DFT results

When a (110)-oriented chalcopyrite copper aluminum sulfide surface in I-42d (t_film = 7.5 Å) is calculated with PBEsol, the IP is 5.57 eV.
When a (110)-oriented B2 cobalt aluminide surface in Pm-3m (t_film = 6.0 Å) is calculated with PBEsol, the specific surface energy is 2.46 J m⁻².
We ran LDA on a (11-20)-oriented 4H-zinc sulphide surface in P6₃mc (t_film = 5.7 Å) and found that its calculated min. direct gap is 2.639 eV. In experiments on bulk ZnS (4H, P63mc), the band gap is 3.85 eV.
When a (110)-oriented gallium(III) phosphide surface (t_film = 3.9 Å) is calculated with HSE06@PBE, the electron affinity χ is 3.44 eV. Experimentally, it has an electron affinity of 3.74 eV ((110) face, photoemission ionisation energy less the band gap).
When the (11-20) surface of GaAl2As3 in P3m1 (6.0 Å film) is calculated with HSE06@PBE, the calculated band gap E_g is 0.85 eV.
We ran PBE+D3 on a (11-20)-oriented strontium cerate surface in P3m1 (t_film = 3.9 Å) and found that its IP is 4.44 eV.
When MgZnO2 in P4/mmm is calculated with SevenNet-l3i5 (machine-learned potential), the max. Γ phonon freq. (computed cell) is 463.1 cm⁻¹ and the ΔE_mix vs. Fm-3m MgO and Fm-3m ZnO is -4.323 meV atom⁻¹.
We ran PBEsol on Au₄Pb₂As₂PSb in Cm and found that its cell volume per atom is 24.6 Å³ per atom.
When ordered Si₀.₅Ge₀.₂₅Sn₀.₂₅ in P3m1 is calculated with PBE, the density of states N(E) averaged over approximately E_F ± 0.4 eV is 0.128 states/eV per atom.
When ScInO3 in R3c is calculated with r2SCAN, the unit cell dimension a is 5.412 angstrom, the c-axis lattice parameter is 14.46 angstrom, the theoretical density is 5.643 g cm⁻³, the average distance from each atom to its closest neighbor is 2.077 angstrom and the average distance between In and its 6 nearest neighbours is 2.197 angstrom.
When the (100) surface of Al6P3Sb2As in C2 (12.3 Å film) is calculated with PBEsol (remark: doubtful: it includes the strain energy of another functional's geometry), the specific surface energy is 0.74 J m⁻².
When a (100)-oriented HfTiN surface in Pmn2₁ (t_film = 6.3 Å) is calculated with BLYP, the work function Φ is 2.39 eV.
When PbGe₃ in P-4m2 is calculated with LDA, the density of states N(E) averaged over approximately E_F ± 0.4 eV is 0.079 states/eV per atom.
We ran PBE on a (10-10)-oriented NiAs-type magnesium telluride surface (t_film = 7.3 Å) and found that its calculated band gap E_g is 1.53 eV. As measured, bulk MgTe (phase not stated) has a band gap of 3.6 eV.
We ran r²SCAN+D4 on a two-dimensional (2D) nanosheet of CaAsTe₃ in R-3 (2 monolayers) and found that its electron affinity χ is 4.69 eV.
When a Fe-for-Ni substitution (next to 8 Al) in MnNi₃Al₂ in P4/mmm (1 out of 12) is calculated with PBEsol, the density of states N(E) averaged over approximately E_F ± 0.4 eV is 0.586 states/eV per atom, the DOS spin polarization near E_F is -16.69 %, the total magnetic moment per cell is 18.2 Bohr magnetons and the largest local spin magnetic moment μ_spin is 3.342 Bohr magnetons.
When a neutral Cu vacancy defect in CuAl₇ in C2/m (calculated in a cell of 32 atoms) is calculated with PBEsol, the density of states N(E) averaged over approximately E_F ± 0.4 eV is 0.380 states/eV per atom.
We ran PBEsol on a (001)-oriented CoWP surface in Pnma (t_film = 6.7 Å) and found that its work function Φ is 4.34 eV.
We ran r²SCAN+rVV10 on a two-dimensional (2D) nanosheet of GeSb₂Se₄ in R3m (1-layer slab) (remark: doubtful: it includes the strain energy of another functional's geometry) and found that its formation energy per atom is -0.19 eV per atom.
When the (100) surface of D023 ZrAl3 in I4/mmm (6.0 Å film) is calculated with EAM (force field), the specific surface energy is 1.03 J m⁻².
We ran PBE+U on a slab model of the (100) surface of ordered Zr₀.₅Ti₀.₅O₂ (thickness of about 8 Å, with substitution of the outermost O by Se) and found that its IP is 6.96 eV.
We ran WC on CsKGe2I6 in R3m and found that its formation energy per atom is -1.22 eV per atom.
We ran PBE on a two-dimensional (2D) nanosheet of MnPtSe₃S and found that its net magnetization is 0.50 μB per atom.
When the (111) surface of Cu in Fm-3m (8.4 Å film) is calculated with LDA, the specific surface energy is 1.78 J m⁻². In experiments on Cu (Fm-3m), the mean surface energy is 1.7 J/m² (solid-vapor).
We ran PBE on Ta₇W in Im-3m and found that its density of states N(E) averaged over approximately E_F ± 0.4 eV is 1.197 states/eV per atom.
When LaGeSi in F222 is calculated with PET-OMAD-S (machine-learned potential), the cell volume per atom is 22.0 Å³ per atom.
When a Ti-for-Bi substitution (site 2 of 2) in a sheet of GeBi₂Te₄ (1 out of 8) is calculated with PBE (remark: doubtful), the electron affinity χ is 4.32 eV.
We ran revPBE on a neutral Ag vacancy defect in B2 ScAg in Pm-3m (calculated in a cell of 32 atoms) and found that its density of states N(E) averaged over approximately E_F ± 0.4 eV is 1.026 states/eV per atom.
When a neutral Ge vacancy (site 1 of 3) in SnSi3CGe3 in R3m (32-atom cell) is calculated with PBEsol, the density of states N(E) averaged over approximately E_F ± 0.4 eV is 0.182 states/eV per atom.
When an In-for-Mo substitution (next to 4 S and 2 Se) in a sheet of ordered MoSe₀.₅S₁.₅ (25% In doping) is calculated with rSCAN, the total magnetic moment per cell is 1 Bohr magnetons and the largest local spin magnetic moment μ_spin is 0.485 Bohr magnetons.
When ordered In₀.₅Ga₀.₅Se in Pm is calculated with HSE06@PBE, the calculated min. direct gap is 1.104 eV.
We ran PBE on a neutral O interstitial in Te in Pm-3m (32-atom cell) and found that its density of states N(E) averaged over approximately E_F ± 0.4 eV is 0.590 states/eV per atom.